{"compound": "CaZnTi2O6", "space_group": "P4/mmm, No. 123", "method": "rigid-ion Morse (force field)", "incompressibility [GPa]": 171}
{"compound": "SrPbO3", "space_group": "Imma", "method": "SevenNet-0 (machine-learned potential)", "incompressibility [GPa]": 102}
{"compound": "NbTaC2", "space_group": "R3m, No. 160", "method": "PET-OMAD-S (machine-learned potential)", "incompressibility [GPa]": 219}
{"compound": "Li2AgBi", "space_group": "Fm-3m, No. 225", "method": "DFT (PBE)", "incompressibility [GPa]": 40}
{"compound": "Al2PSb", "space_group": "P-4m2, No. 115", "method": "MACE-MPA-0 (machine-learned potential)", "incompressibility [GPa]": 72}
{"compound": "cubic perovskite cesium lead iodide", "measured": "CsPbI3 (Pnma): bulk modulus 14 GPa (powder, synchrotron XRD in a diamond anvil cell)", "method": "PET-OMat-S (machine-learned potential)", "incompressibility [GPa]": 15}
{"compound": "TlGaSeTe", "space_group": "P3m1", "method": "PET-OMAD-S+D3(BJ) (machine-learned potential)", "incompressibility [GPa]": 33}
{"compound": "Zr4CdSnC2", "space_group": "P-6m2", "method": "SevenNet-l3i5 (machine-learned potential)", "incompressibility [GPa]": 106}
{"compound": "ScTaCl8", "space_group": "P2, No. 3", "method": "PET-OMat-S+D3(BJ) (machine-learned potential)", "incompressibility [GPa]": 12}
{"compound": "Cd4Mn2Se3Te3", "space_group": "Pm", "method": "PET-OMat-S+D3(BJ) (machine-learned potential)", "incompressibility [GPa]": 44}
{"compound": "β′-ZnAg", "method": "RPBE", "incompressibility [GPa]": 77}
{"compound": "CuCo2", "space_group": "C2/m, No. 12", "method": "PET-OMat-S (machine-learned potential)", "incompressibility [GPa]": 177}
{"compound": "Sc3GaN4", "space_group": "R-3m", "system": "on the lattice of Sc3InN4", "method": "DFT (PBEsol)", "incompressibility [GPa]": 157}
{"compound": "Sr2HfTaO6", "space_group": "P4/mmm", "method": "DFT (PBEsol)", "incompressibility [GPa]": 184}
{"compound": "MgAu2P", "space_group": "Cmcm", "method": "DFT (PBEsol)", "incompressibility [GPa]": 77}
{"compound": "InGaAlN3", "space_group": "Cc, No. 9", "method": "MACE-MPA-0 (machine-learned potential)", "incompressibility [GPa]": 162}
{"compound": "WTi3N4", "space_group": "P-3m1, No. 164", "method": "PET-OMAD-S (machine-learned potential)", "incompressibility [GPa]": 284}
{"compound": "AlBP2", "space_group": "R3m, No. 160", "method": "r2SCAN meta-GGA", "incompressibility [GPa]": 110}
{"compound": "VCoGe", "space_group": "P6_3/mmc, No. 194", "method": "MACE-MPA-0 (machine-learned potential)", "incompressibility [GPa]": 186}
{"compound": "IrMnCoSi", "space_group": "F-43m", "method": "DFT (PBEsol)", "incompressibility [GPa]": 254}
{"compound": "MgCdZnTe3", "space_group": "P3m1, No. 156", "method": "PET-OMAD-S+D3(BJ) (machine-learned potential)", "incompressibility [GPa]": 45}
{"compound": "Y2AlN3", "space_group": "Immm", "method": "r2SCAN meta-GGA", "incompressibility [GPa]": 181}
{"compound": "ReNiP", "space_group": "P-62m, No. 189", "method": "PET-OMat-S (machine-learned potential)", "incompressibility [GPa]": 256}
{"compound": "Zr3Nb3Ga2", "space_group": "Pmm2", "method": "PET-MAD-S 1.6 (machine-learned potential)", "incompressibility [GPa]": 106}